DFT results

At the r2SCAN+rVV10 level, NaO2 (Pnnm) shows a B$_{0}$ of 38 GPa.
According to PBE, Eu$_{2}$ScTaO$_{6}$ (P2$_{1}$/c, no. 14) has an average volume per atom of 13.2 A^3/atom.
At the r2SCAN level, SbCl2F3 (Cm) shows an E$_{f}$ of -1.78 eV atom⁻¹.
According to r2SCAN, SrHgAsF (P4/nmm, no. 129) has an E$_{f}$ of -1.87 eV atom⁻¹.
At the r2SCAN+rVV10 level, LiEuAs (P-6m2) shows an average volume per atom of 21.9 A^3/atom.
At the r2SCAN+rVV10 level, Ca$_{2}$Bi$_{2}$TeCl$_{5}$ (P$\bar{3}$m1, no. 164) shows a mass density of 4.43 g cm⁻³ and a cohesive energy (E$_{coh}$) of 3.73 eV atom⁻¹.
At the r2SCAN level, IrOF3 (Cc) shows an average volume per atom of 12.1 A^3/atom.
According to PBE, Na$_{2}$BeSi$_{5}$ (I$\bar{4}$2d, no. 122) has an average volume per atom of 18.1 A^3/atom.
According to r2SCAN, CoNiPd2 (I4/mmm) has an E$_{f}$ of 0.06 eV atom⁻¹.
At the r2SCAN+rVV10 level, Ba$_{2}$InS$_{3}$Br (Ama2, no. 40) shows a mass density of 4.29 g cm⁻³ and a cohesive energy (E$_{coh}$) of 4.33 eV atom⁻¹.
According to DD-r2SCANH with spin-orbit coupling, cubic BaSnO3 (Pm-3m) has a DD-r²SCANH direct–fundamental gap difference E$_{g}$,dir − E$_{g}$ of 0.38 eV.
According to r2SCAN, Sr$_{2}$BiRhO$_{6}$ (P2$_{1}$/c, no. 14) has a mass density of 7.18 g cm⁻³ and a cohesive energy (E$_{coh}$) of 4.73 eV atom⁻¹.
According to r2SCAN, FeSiN2 (Pna21) has a max. AM spin splitting of 0.04 eV, an average altermagnetic spin splitting of 0.008 eV and an energy of the lowest non-altermagnetic order relative to the lowest altermagnetic order of 73.2 meV per magnetic atom.
Experiment gives CuInMo2O8 (C2/c) a volume of 11.46 Å³/atom (diffraction). At the r2SCAN level, CuInMo$_{2}$O$_{8}$ (R$\bar{3}$, no. 148) shows an average volume per atom of 24.2 A^3/atom.
At the PBE level, LaTiNbO6 (C2) shows an average volume per atom of 13.4 A^3/atom.
At the r2SCAN level, LiAgFeF$_{6}$ (Pc, no. 7) shows a maximum spin polarization of the current over all directions of 0.0 %, a max. AM spin splitting of 0.00 eV, an average altermagnetic spin splitting of 0.000 eV and an energy of the lowest non-altermagnetic order relative to the lowest altermagnetic order of -4.5 meV per magnetic atom.
According to r2SCAN, KAuS$_{2}$ (P4/mbm, no. 127) has a mass density of 5.02 g cm⁻³, an energy relative to the most stable decomposition products of -23 meV per atom and a cohesive energy (E$_{coh}$) of 3.25 eV atom⁻¹.
According to r2SCAN+rVV10, Au$_{2}$SbS$_{2}$ (C2/m, no. 12) has an average volume per atom of 24.2 A^3/atom.
At the r2SCAN level, KCa2N6 (I4/mmm) shows a magnetization M of 0.00 μ_B/atom.
At the r2SCAN+U level, MgFeMo$_{2}$O$_{8}$ (P2/c, no. 13) (remark: the magnetic order is undecided) shows a largest site-resolved magnetic moment of 3.42 μB and a magnetization of 0.35 T.
According to r2SCAN, NaLi$_{2}$Bi (Fm$\bar{3}$m, no. 225) has a mass density of 4.85 g cm⁻³, an energy relative to the most stable decomposition products of -9 meV per atom and a cohesive energy (E$_{coh}$) of 2.23 eV atom⁻¹.
According to r2SCAN+rVV10, RbLiSc$_{2}$S$_{4}$ (R$\bar{3}$m, no. 166) has an E$_{f}$ of -2.02 eV atom⁻¹.
According to r2SCAN, Fe2GaAl (I4/mmm) has an average volume per atom of 12.9 A^3/atom.
According to r2SCAN, K$_{2}$PtZn (P$\bar{3}$m1, no. 164) has a mass density of 4.37 g cm⁻³, an energy relative to the most stable decomposition products of 145 meV per atom, a cohesive energy (E$_{coh}$) of 2.38 eV atom⁻¹ and a N(E$_{F}$) of 0.32 per eV per atom.
At the r2SCAN+rVV10 level, K$_{2}$CaSn (Fm$\bar{3}$m, no. 225) shows a mass density of 2.70 g cm⁻³, an energy relative to the most stable decomposition products of 362 meV per atom, a cohesive energy (E$_{coh}$) of 1.91 eV atom⁻¹ and a N(E$_{F}$) of 0.04 per eV per atom.
According to PBE, YV$_{4}$Fe$_{8}$ (I4/mmm, no. 139) has a theoretical band gap of 0.00 eV.
At the PBE level, potassium hexachlorohafnate(IV) (P4/mnc, no. 128) shows an average volume per atom of 30.5 A^3/atom.
At the r2SCAN+rVV10 level, Ge5As2Te8 (P-3m1) shows a magnetization M of 0.00 μ_B/atom.
At the r2SCAN level, MnCrF$_{6}$ (R$\bar{3}$, no. 148) shows an E$_{f}$ of -2.94 eV atom⁻¹.
Experimentally, BaMnF4 (Cmc21) has a volume of 15.93 Å³/atom (255 K, diffraction). At the PBE level, barium manganese tetrafluoride (Cmc2$_{1}$, no. 36) shows an average volume per atom of 16.5 A^3/atom.
According to r2SCAN+U, Ba$_{3}$Ni$_{2}$O$_{4}$(PO$_{4}$)$_{2}$ (C2/m, no. 12) (remark: the magnetic order is undecided) has a largest site-resolved magnetic moment of 0.89 μB.
At the r2SCAN+rVV10 level, NaH$_{2}$P$_{3}$O$_{6}$F$_{6}$ (Cmc2$_{1}$, no. 36) shows a magnetization M of 0.00 μ_B/atom.